At the r²SCAN level, MgHgS2 (I-42d, no. 122) shows a minimum optical phonon frequency ω_min at the Γ point (imaginary modes negative) of 34.58 1/cm, an average high-frequency dielectric constant of 5.507 and a direction-averaged n(0) of 2.347.

According to PBEsol, Fe2Co (Fd-3m) has a minimum optical phonon frequency ω_min at the Γ point (imaginary modes negative) of 84.31 1/cm.

According to r²SCAN, TaRuAs (F-43m, no. 216) has an elastic modulus C44 of 85.17 GPa, a νH of 0.343, a longitudinal acoustic velocity (polycrystalline average) of 5.183 km s⁻¹, a transverse acoustic velocity vT in polycrystalline form of 2.533 km s⁻¹ and a Debye temperature from elastic constants of 326.4 K.

According to PET-OMat-S (machine-learned potential), MgSc2Pd3 (P4/mmm, no. 123) (+2.4% strain applied along the [110] axis) has an average volume per atom of 17.7 Å3/atom.

According to PET-MAD-S 1.6 (machine-learned potential), Hg4SSe2Te (P-4m2, no. 115) has an elastic modulus C44 of 20.37 GPa, a νH of 0.364, a longitudinal acoustic velocity (polycrystalline average) of 2.866 km s⁻¹, a transverse acoustic velocity vT in polycrystalline form of 1.325 km s⁻¹ and a Debye temperature from elastic constants of 142.7 K.

At the HSE06 level, Cs2AcLaSe4 (P2/m, no. 10) shows a mass per unit volume of 5.227 g/cm3, a mean nearest-neighbour distance of 3.219 Å, an a of 7.890 Å, a lattice parameter b of 4.555 Å, a length of lattice vector c of 8.779 Å and an interaxial angle β in the conventional cell of 107.4 °.

At the PBEsol level, YRuZn2 (I4/mmm) shows a bulk modulus B0 of 121 GPa.

At the SCAN level, TaNbNi (Ima2) shows a density of states within about 0.2 eV of the Fermi energy of 1.008 states/eV per atom.

At the r2SCAN+rVV10 level, MoPt5 (Cmmm) shows an E_f of -0.21 eV/atom.

According to PBEsol, WRu2Cu (Ama2, no. 40) has a minimum optical phonon frequency ω_min at the Γ point (imaginary modes negative) of 87.27 1/cm, an electron-phonon coupling constant λ of 0.435 and an electron mean free path λ (300 K) of 4.431 nm.

At the MACE-MPA-0 (machine-learned potential) level, Sc2ZrS4 (Cmmm, no. 65) (remark: without LO-TO splitting) shows a highest phonon wavenumber at q = 0 (without LO–TO splitting) of 320 1/cm.

At the RPA@r2SCAN level, Hf4N (Cmmm, no. 65) shows an E_f of -0.73 eV/atom.

According to HSE03, WCu2Al (P4mm) has a density of states within about 0.2 eV of the Fermi energy of 0.335 states/eV per atom and an average electron speed at the Fermi level of 5.591 10⁵ m/s.

At the PBEsol level, KAlSiO4 (I-4, no. 82) ((110)-plane biaxial strain: +3.6%) shows an average volume per atom of 16.1 Å3/atom. Experiment gives unstrained KAlSiO4 (P63) a volume of 14.32 Å³/atom (diffraction).

At the PBEsol level, MoCuZn (P4mm, no. 99) shows an elastic modulus C33 of 208.1 GPa, an elastic modulus C44 of 100.8 GPa, an isotropically averaged Drude plasma energy of 6.098 eV, a ħω_p,ab of 6.809 eV, an unscreened plasma frequency along c of 4.336 eV and a product of resistivity and electron mean free path, averaged over directions of 9.092 10⁻¹⁶ Ω m².

According to PBEsol, NbCdGa2 (P4/mmm, no. 123) has an average volume per atom of 16.7 Å3/atom.

According to PBEsol, InScN2 (I-42d, no. 122) has an E_f of -0.88 eV/atom.

According to r²SCAN, Si2SO3 (C2, no. 5) has a mass per unit volume of 2.273 g/cm3, a mean nearest-neighbour distance of 1.698 Å, an a of 8.839 Å, a lattice parameter b of 4.840 Å, a length of lattice vector c of 5.360 Å and an interaxial angle β in the conventional cell of 119.8 °.

According to r²SCAN, TaCuAl2 (P4/mmm) has an elastic modulus C13 of 97.88 GPa, an elastic modulus C33 of 267.6 GPa, an elastic modulus C44 of 102.9 GPa, a νH of 0.243, a longitudinal acoustic velocity (polycrystalline average) of 5.812 km s⁻¹ and a transverse acoustic velocity vT in polycrystalline form of 3.387 km s⁻¹.

At the evGW0@r2SCAN level, Rb2LiIrI5Br (Cm, no. 8) shows a calculated band gap of 3.44 eV.

At the LDA level, Cu2GeS3 (Cmc21, no. 36) (remark: doubtful: it includes the strain energy of another functional's geometry) shows an E_f of -0.39 eV/atom. In the lab, Cu2GeS3 (Cc) shows a formation enthalpy of -213.7 kJ/mol (298 K, EMF).

According to rVV10, YClBr2 (C2/m) (+0.75% biaxial strain in the (001) plane) has an average volume per atom of 33.7 Å3/atom.

At the r2SCAN+D4 level, CuMg2AlS4 (I-4, no. 82) shows a calculated band gap of 2.71 eV.

At the r²SCAN level, CrPdFe4 (F-43m) shows an average volume per atom of 13.4 Å3/atom.